DFT results

When NaSiCN₃ (space group Pca2₁) is calculated with r²SCAN, the mean atomic volume is 13 Å³/atom.

When Hg₃Rh₄Hf₄ (space group I4mm) is calculated with r2SCAN+rVV10, the mean atomic volume is 18 Å³/atom.

We ran r²SCAN on CaBaLi₂H₆ (space group P4/mmm) and found that its mean atomic volume is 11 Å³/atom.

When BaNaBO₃ (space group C2/m) is calculated with GGA-PBE, the mean atomic volume is 14 Å³/atom. Experiment gives BaNaBO3 (C2/m) a volume of 13.52 Å³/atom (296 K, diffraction).

We ran DFT-LDA on Li₃Cs₄F₇ (space group P321) and found that its mean atomic volume is 21 Å³/atom.

When Zn₄Cu₂Si₂O₉ (space group Cmc2₁) is calculated with r²SCAN, the mean atomic volume is 13 Å³/atom.

We ran r2SCAN+rVV10 on Tl2Ge2S3 (space group R-3m) and found that its mean atomic volume is 24 Å³/atom.

When half-Heusler ZnNiSb is calculated with r²SCAN, the mean atomic volume is 17 Å³/atom.

When Ga₂NiSc (space group Cmcm) is calculated with r²SCAN, the mean atomic volume is 15 Å³/atom. In the lab, it shows a volume of 15.59 Å³/atom (diffraction).

We ran r2SCAN+rVV10 on Rh₂ZrLa (space group Pm3̄m) and found that its mean atomic volume is 20 Å³/atom.

When AlSr₂AsO₆ (space group Fm3̄m) is calculated with r2SCAN+rVV10, the mean atomic volume is 11 Å³/atom.

We ran r²SCAN on YThNi4 (space group P4/nmm) and found that its mean atomic volume is 17 Å³/atom.